Simulation summary

compound & space group & system & theory & remark & elastic Debye temperature [K] & observed \\
\hline
AgBiPCl & Pmn21 & - & PW91 & - & 172.0 & - \\
Pd3Fe & Pmmn & - & MACE-MPA-0 (machine-learned potential) & - & 298.2 & - \\
Cd$_{2}$HgS$_{3}$ & No. 44 & - & DFT (PBE) & - & 197.1 & - \\
Mg2Zn2S3Se & P3m1 & - & DFT (PBEsol) & - & 312.7 & - \\
C$_{2}$HfW & No. 123 & lattice parameters set to HfTaC$_{2}$ values & DFT (PBEsol) & - & 539.6 & - \\
AlAg & R-3m & - & PET-OMAD-S (machine-learned potential) & - & 338.5 & - \\
coloradoite (HgTe) & - & - & DFT (PBEsol) & - & 138.3 & Debye temperature 142 K (sphalerite, 0 K) \\
HfZrGe2O8 & C2/m & - & DFT (PBEsol) & - & 523.9 & - \\
InTe & No. 194 & - & PET-OMat-S (machine-learned potential) & - & 171.7 & InTe (I4/mcm): Debye temperature 169 K (single crystal, calorimetric, T^3 term of the specific heat) \\
γ-TiAl & P4/mmm & - & DFT (r2SCAN) & - & 585.5 & - \\
FeSe & Fm-3m & - & PET-OMat-S (machine-learned potential) & not the ground state & 154.9 & FeSe (P4/nmm): Debye temperature 223 K (in the orthorhombic phase below about 90 K, from the low-temperature heat capacity, on a single crystal) \\
Co & Fm-3m & - & DFT (r2SCAN) & - & 526.9 & Debye temperature 410 K (cubic) \\